Task: estimate the r2SCAN meta-GGA result for Al6ScBAs8 in P3m1, no. 156.
Answer: average volume per atom 22.4 Å3/atom

Task: estimate the HSE12 result for Pd2Co3Pt2Ni in I-4m2 (on the lattice of Fe2Co3Pt2Ni).
Answer: net spin moment 1.14 Bohr magnetons per atom

Q: What does HSE06+D3 give for C18H8Se4 in P2_1/c, no. 14?
A: The mean Se-site bond distance (CN = 2) is 1.875 Å.

Q: What does r2SCAN+rVV10 give for C6F6 in P2_1/c, no. 14?
A: The average volume per atom is 11.5 Å3/atom.
Measurements on C6F6 (I41/a) find a volume of 12.62 Å³/atom (125 K, diffraction).

Task: estimate the r2SCAN+D3(BJ) result for GaAlTa6P in P-6, no. 174.
Answer: density of states within about 0.2 eV of the Fermi energy 0.484 states/eV per atom

Task: estimate the DFT (PBEsol) result for Ga3InN3Sb in Cm, no. 8 (+2.4% biaxial strain in the (001) plane, other dimensions held).
Answer: mean biaxial stress (tension positive) 2.914 GPa

Task: estimate the r2SCAN meta-GGA result for AuOsSc2 in P4/mmm, no. 123.
Answer: Debye temperature ΘD from the average sound velocity 286.5 K

Q: What does r2SCAN meta-GGA give for Ba4SO3 in P-43m, no. 215?
A: The lattice parameter a is 6.171 Å, the density is 4.448 g/cm^3 and the mean nearest-neighbour distance is 2.639 Å.

Task: estimate the PET-OMat-S (machine-learned potential) result for AgScBaSe3 in P2_1/m, no. 11 (+0.8% biaxial strain in the (001) plane).
Answer: strain energy 0.661 meV/atom and mean biaxial stress (tension positive) 0.500 GPa

Task: estimate the mBJ result for MgBe4Te5 in I-4m2, no. 119.
Answer: mh* (harmonic average over directions) 0.468 mₑ and 50th-percentile optical transition energy 5.681 eV

Task: estimate the MACE-MPA-0 (machine-learned potential) result for Ti2WCr3 in P4/mmm.
Answer: bulk modulus 193 GPa

Q: What does optB88-vdW give for Ba3Ag2P4 in C2/m (remark: doubtful)?
A: The density of states within about 0.2 eV of the Fermi energy is 0.304 states/eV per atom.

Task: estimate the r2SCAN meta-GGA result for NbW4Mo2 in Cm (+3% biaxial strain in the (001) plane).
Answer: average volume per atom 16.7 Å3/atom

Task: estimate the HSE06 hybrid DFT result for Mg3Ir2Sc3 in P-62m, no. 189.
Answer: density of states within about 0.2 eV of the Fermi energy 0.455 states/eV per atom, GH 34.19 GPa, VRH-averaged elastic modulus E 91.28 GPa, c11 133.5 GPa, c12 86.64 GPa and c13 58.58 GPa

Q: What does HSE06 hybrid DFT give for SnPu in Fm-3m, no. 225 (remark: not the ground state)?
A: The calculated band gap is 0.00 eV.

Task: estimate the r2SCAN meta-GGA result for Cd2BeMgTe4 in P3m1, no. 156 (on the lattice of MgBeZn2Te4).
Answer: mh* (harmonic average over directions) 0.391 mₑ

Task: estimate the GFN1-xTB (tight binding) result for niobium trisulfide-I (remark: doubtful).
Answer: average volume per atom 16.2 Å3/atom

Task: estimate the HSE06 hybrid DFT result for Au6TaMg in P4/mmm, no. 123 (+2.4% biaxial strain in the (100) plane).
Answer: density of states within about 0.2 eV of the Fermi energy 0.368 states/eV per atom, strain energy 0.177 meV/atom and mean biaxial stress (tension positive) 0.888 GPa

Task: estimate the MACE-MPA-0 (machine-learned potential) result for Ti4AsSb2Bi in P2/m, no. 10.
Answer: GH 36.41 GPa, VRH-averaged elastic modulus E 95.39 GPa, νH 0.310, longitudinal sound velocity vl (polycrystalline) 4.304 km/s, aggregate shear-wave velocity VS 2.258 km/s and Debye temperature ΘD from the average sound velocity 273.0 K

Q: What does EV93 give for CsCl-type cesium bromide (-1.6% biaxial strain in the (110) plane) (remark: doubtful)?
A: The mh* (harmonic average over directions) is 1.505 mₑ.

Q: What does SevenNet-l3i5 (machine-learned potential) give for a 2D slab of Bi5P (remark: doubtful: it relaxed to a cell whose proportions differ from the given one's by over 8%)?
A: The formation energy per atom is 0.15 eV atom⁻¹.

Task: estimate the DFT (PBEsol) result for C3Si in Imm2.
Answer: density of states within about 0.2 eV of the Fermi energy 0.172 states/eV per atom

Task: estimate the r2SCAN meta-GGA result for CsMg3ZnPAs2 in Pmm2 (-0.5% biaxial strain in the (010) plane).
Answer: absorption edge at α = 10 μm⁻¹ 2.693 eV, reflectance R at λ = 589 nm 27.13 %, optical constant n at 589 nm 3.168, extinction coefficient at 589 nm 0.132, optical constant n at 193 nm 1.190 and extinction coefficient at 193 nm 2.114

Task: estimate the r2SCAN meta-GGA result for WNb6 in R-3, no. 148.
Answer: average volume per atom 17.6 Å3/atom

Task: estimate the r2SCAN+SOC result for Cu8SnGe in P422 (+1% uniaxial strain along [110]).
Answer: density of states within about 0.2 eV of the Fermi energy 0.236 states/eV per atom, strain energy 0.477 meV/atom and uniaxial stress (+ tensile, − compressive) 1.136 GPa

Q: What does PET-MAD-S 1.6 (machine-learned potential) give for Mg2SnCdSe4 in C2/m (-1.5% biaxial strain in the (010) plane)?
A: The average volume per atom is 22.4 Å3/atom.

Task: estimate the OFR2 result for Al3BN3Sb in Amm2, no. 38.
Answer: density of states within about 0.2 eV of the Fermi energy 0.148 states/eV per atom

Task: estimate the r2SCAN meta-GGA result for SnMn3 in P6_3/mmc, no. 194 (remark: doubtful).
Answer: formation energy per atom -0.04 eV atom⁻¹

Q: What does HSE06+BSE give for NbNO2F6 in C2/m, no. 12?
A: The lowest direct exciton binding energy is 3.129 eV, the spectral position of the lowest-energy bright exciton is 4.214 eV and the refractive index n at 589 nm with electron-hole interaction is 1.643.

Task: estimate the GW (G0W0 from r2SCAN) result for C22H24S2 in P-1, no. 2 (at 2 GPa).
Answer: calculated direct band gap 4.278 eV

Task: estimate the r2SCAN meta-GGA result for Au2Rh2Ca4CN in I4/mmm, no. 139.
Answer: formation energy per atom -0.68 eV atom⁻¹

Q: What does r2SCAN meta-GGA give for copper(I) phosphide in Pm-3m, no. 221?
A: The calculated band gap is 0.59 eV.